According to r2SCAN, Ni3Ga4Ge3 (space group Im-3m) has a calculated VBM–CBM gap of 0.0 eV.
At the HSE06 level, tetragonal AuCl (space group P42/ncm) shows a calculated VBM–CBM gap of 2.9 eV.
At the r2SCAN level, tetragonal CdAu2O4 (space group I41/a) shows a calculated VBM–CBM gap of 1.7 eV.
Experimentally, HgIBr (alloy, Cmc21) has a band gap of 2.7 eV (approximate absorption edge from UV-vis diffuse reflectance). According to r2SCAN+D4, orthorhombic HgIBr (space group Cmc21) has a calculated VBM–CBM gap of 2.5 eV.
According to HSE06, hexagonal Tl3OBr (space group P63/mmc) has a calculated VBM–CBM gap of 1.8 eV.
At the HSE06 level, tetragonal Na2CaSnTe4 (space group I-42m) shows a calculated VBM–CBM gap of 1.2 eV.
At the HSE06 level, orthorhombic InHSe2 (space group Cmc21) shows a calculated VBM–CBM gap of 1.9 eV.
According to HSE06, trigonal CuHS (space group P-3m1) has a calculated VBM–CBM gap of 1.3 eV.
Measurements on WSeS (P3m1) find an optical gap of 1.9 eV (film, 1 layer, 0 K, photoluminescence). At the r2SCAN+rVV10 level, trigonal WSeS (space group P-3m1) shows a calculated VBM–CBM gap of 1.0 eV.
When TeO3 (R-3c) is measured, the optical gap is 3.1 eV (at an unstated temperature, by diffuse reflectance). At the DD-r2SCANH with spin-orbit coupling level, beta-TeO3 shows a calculated VBM–CBM gap of 3.7 eV.
According to HSE06, Cu2WSe4 (space group I-42m) has a calculated VBM–CBM gap of 2.0 eV.
At the r2SCAN level, cubic ScIr3C (space group Pm-3m) shows a calculated VBM–CBM gap of 0.0 eV.
According to r2SCAN, monoclinic CoPS3 (space group C2/m) has a calculated VBM–CBM gap of 0.9 eV.
At the HSE06 level, MgMoO4·H2O (space group P-1) shows a calculated VBM–CBM gap of 5.7 eV.
At the HSE06 level, triclinic LiBrO3·H2O (space group P1) shows a calculated VBM–CBM gap of 5.3 eV.
At the HSE06 level, Cu3TeI (space group Pmm2) shows a calculated VBM–CBM gap of 1.2 eV.
At the HSE06 level, Na4Ti4SnO12 (space group P3) shows a calculated VBM–CBM gap of 4.3 eV.
At the r2SCAN+rVV10 level, Cs2AuCl4 (space group Cmmm) shows a calculated VBM–CBM gap of 0.5 eV.
According to r2SCAN+rVV10, tetragonal CsHBr2 (space group I4/mcm) has a calculated VBM–CBM gap of 5.2 eV.
At the GW (G0W0 from r2SCAN) level, trigonal SrLa2ON2 (space group P3m1) shows a calculated VBM–CBM gap of 2.4 eV.
According to HSE06, K2Be2O3 (space group I213) has a calculated VBM–CBM gap of 4.3 eV.
At the HSE06 level, tetragonal Li2BaS2 (space group I4/mmm) shows a calculated VBM–CBM gap of 2.9 eV.
According to HSE06, CaAuAs (space group F-43m) has a calculated VBM–CBM gap of 0.0 eV.
In experiments on ZnSnO3 (phase not stated), the band gap is 3.5 eV (1e+20 carriers per cm³). According to HSE06, ZnSnO3 (space group R3m) has a calculated VBM–CBM gap of 0.4 eV.
According to HSE06 with spin-orbit coupling, tetragonal Pb2ZrTiO6 (space group I4mm) has a calculated VBM–CBM gap of 3.1 eV.
According to r2SCAN+rVV10, ScInPb6 (space group Fm-3m) has a calculated VBM–CBM gap of 0.0 eV.
According to HSE06, hexagonal LaHSe (space group P-6m2) has a calculated VBM–CBM gap of 2.7 eV.
At the DD-r2SCANH with spin-orbit coupling level, NaSbO2 (space group C2/c) shows a calculated VBM–CBM gap of 3.2 eV.
According to HSE06, In3SnPSe3 (space group P3m1) has a calculated VBM–CBM gap of 0.9 eV.
At the HSE06 level, RbFeZnAs2 (space group I-4m2) shows a calculated VBM–CBM gap of 0.9 eV.
At the HSE06+D3 level, CuSi2P3 (space group Cmc21) shows a calculated VBM–CBM gap of 1.4 eV.
According to evGW0, MoP2H (space group R-3m) has a calculated VBM–CBM gap of 1.0 eV.